Computed values

Crystal; Symmetry; Case; measured; Method; Result
InGaB3N5; Cm; -; -; MACE-MPA-0 (machine-learned potential); bulk modulus 240 GPa
orthorhombic calcium fluoride; -; -; CaF2 (fluorite, Fm-3m): smallest direct gap = 11.7 eV (single crystal, Γ15-Γ1 interband transition, above exciton peak, reflection spectra); DFT-HSE06; computed smallest direct gap 9.970 eV
tetragonal rutile tin dioxide; -; [110] axis strained uniaxially by -0.8%; unstrained SnO2 (P42/mnm): volume = 11.92 Å³/atom (diffraction); rigid-ion Morse (force field); mean atomic volume 11.9 A^3/atom
YZn3Ni2; Cmmm; -; -; PBEsol+DMFT; "max. long-lived d moment (PM state) 0.055 μ_B; max. instantaneous d moment 0.952 μ_B; mass enhancement m*/m 1.164"